Fe2Co3Pt3 [R-3m]
functional: WC
magnetic moment per atom: 1.51 μB per atom

La2TiAlSe6 [P4/mmm]
functional: PBEsol
heat of formation: -1.23 eV per atom

CsBiF6 [R-3]
functional: PET-OMAD-S (machine-learned potential)
lowest optical-branch frequency at the BZ center (negative for an imaginary mode): 41.78 cm-1

ScZrVMn [Pmmm]
functional: PBEsol
remark: not the ground state
average volume per atom: 16.9 Å3/atom

SiSn [I-4m2]
functional: PBE
density of states within about 0.2 eV of the Fermi energy: 0.399 states/eV per atom
mean magnitude of the group velocity on the Fermi surface: 12.53 10⁵ m/s

WS2, two-dimensional crystal, +1% uniaxial strain along a shortest lattice vector, other dimensions held
functional: r2SCAN
avg. NN distance r_NN: 2.408 Å
thickness between the outermost atoms: 3.107 Å
shortest W–X distance (X in the first shell): 2.408 Å
longest W–X distance (X = first-shell neighbor): 2.415 Å

HgZnS2 [R3m], -2.4% biaxial strain in the (11-20) plane
functional: GLLB-SC
calculated minimum direct band gap: 1.352 eV

Sr2TiNbO6 [P4/mmm], -3% biaxial strain in the (001) plane
functional: PBE
ε_zz (z normal to the (001) plane): 1.882 %

Pt6HfSi2 [P-6], at 9 GPa
functional: MACE-MPA-0 (machine-learned potential)
average volume per atom: 15.1 Å3/atom

fluorite-type CoSi2, -0.5% biaxial strain in the (001) plane
functional: revPBE
average volume per atom: 12.9 Å3/atom
expt.: unstrained CoSi2 (Fm-3m): volume 12.87 Å³/atom (diffraction)

nitratine (NaNO3) [R-3c], +1.2% biaxial strain in the (0001) plane
functional: PBE+D3
average volume per atom: 12.8 Å3/atom
expt.: unstrained NaNO3 (R-3c): volume 12.50 Å³/atom (diffraction)

HfZr2CN2 [Imm2]
functional: PBE
density of states within about 0.2 eV of the Fermi energy: 0.286 states/eV per atom

CdI2-type MgCl2, +1.5% biaxial strain in the (0001) plane, other dimensions held
functional: GW (G0W0@PBE)
calculated band gap E_g: 7.95 eV
expt.: unstrained MgCl2 (R-3m): band gap 9.2 eV

In4GaAl2P7 [R3m], at 2 GPa
functional: PBE
directional harmonic mean hole mass ⟨1/m_h*⟩⁻¹: 0.232 m_e

wurtzite CdTe [P63mc]
functional: r²SCANh
calculated minimum direct band gap: 1.617 eV
expt.: CdTe (P63mc): band gap 1.47 eV (film, UV-Vis absorption)

TaV4Si3 [I4/mcm]
functional: PET-OMAD-S (machine-learned potential)
lowest optical-branch frequency at the BZ center (negative for an imaginary mode): 102.2 cm-1

Zr10Al6O [P-31m], -3.6% biaxial strain in the (11-20) plane
functional: PET-MAD-S 1.6 (machine-learned potential)
average volume per atom: 18.6 Å3/atom

SiGe [R3m], +1% biaxial strain in the (0001) plane
functional: PBE
calculated minimum direct band gap: 0.495 eV

β-Ge3N4
functional: PET-OMat-S+D3(BJ) (machine-learned potential)
heat of formation: -0.20 eV per atom
expt.: Ge3N4 (phase not stated): formation enthalpy -63 kJ/mol

K3LuI6 [Fm-3m]
functional: PET-OMat-S (machine-learned potential)
remark: without LO-TO splitting
maximum zone-center phonon frequency (no LO-TO splitting): 137 cm-1

L10 NiCu, +3% biaxial strain in the (100) plane
functional: LDA
mean magnitude of the group velocity on the Fermi surface: 2.938 10⁵ m/s
E_strain: 21.16 meV per atom
average in-plane stress (σ_xx + σ_yy)/2 (tensile > 0): 10.20 GPa

YScO3 [P3m1], on the lattice of LaScO3
functional: MACE-MPA-0 (machine-learned potential)
elastic stiffness coefficient c11: 162.8 GPa
elastic stiffness coefficient c12: 62.62 GPa
elastic stiffness coefficient c13: 12.60 GPa
elastic stiffness coefficient c33: -16.81 GPa
elastic stiffness coefficient c44: 45.46 GPa

Pt3Pd4NiSi8 [Pm], +3% uniaxial strain along [100], other dimensions held
functional: LDA
remark: doubtful
E_strain: 10.92 meV per atom

Ge2Si5C5 [Cm]
functional: LDA
calculated band gap E_g: 0.00 eV

Co2Cu3Al2 [R3m]
functional: PET-OMat-S (machine-learned potential)
heat of formation: 0.02 eV per atom

Sr2MgWO6 [Fm-3m]
functional: TPSS
calculated minimum direct band gap: 3.061 eV
expt.: Sr2MgWO6 (I4/m): band gap 3.6 eV (powder, diffuse reflectance)

LaRu3GeSi [P6_3/mmc]
functional: SevenNet-l3i5 (machine-learned potential)
Hill-averaged shear modulus G_H: 53.26 GPa
E_VRH: 145.7 GPa
Poisson's ratio (Voigt–Reuss–Hill average): 0.367
polycrystalline longitudinal sound velocity: 5.436 km/s
aggregate shear-wave velocity V_S: 2.488 km/s
Debye temperature (elastic): 321.8 K

Sc2SeTe2 [R-3m]
functional: rev-vdW-DF2
heat of formation: -1.36 eV per atom

Na2FeO4 [Cmcm], no spin
functional: r2SCAN
E − E_FM (reference started ferromagnetic): 826.0 meV per Fe atom

Al4Cr3C6 [R-3m]
functional: PET-OMat-S (machine-learned potential)
Hill-averaged shear modulus G_H: 97.29 GPa
E_VRH: 247.2 GPa
elastic stiffness coefficient c11: 319.6 GPa
elastic stiffness coefficient c12: 169.8 GPa
elastic stiffness coefficient c13: 91.08 GPa
elastic stiffness coefficient c33: 288.9 GPa

Fe3O4 [Fd-3m], -1.6% biaxial strain in the (110) plane
functional: PET-OMat-S (machine-learned potential)
remark: not the ground state
E_strain: 4.836 meV per atom
average in-plane stress (σ_xx + σ_yy)/2 (tensile > 0): -3.942 GPa

Cr2OSe [P-4m2], spins alternating (100) planes
functional: PBE
density of states within about 0.4 eV of the Fermi energy: 0.373 states/eV per atom
highest spin moment of any atom: 3.211 μB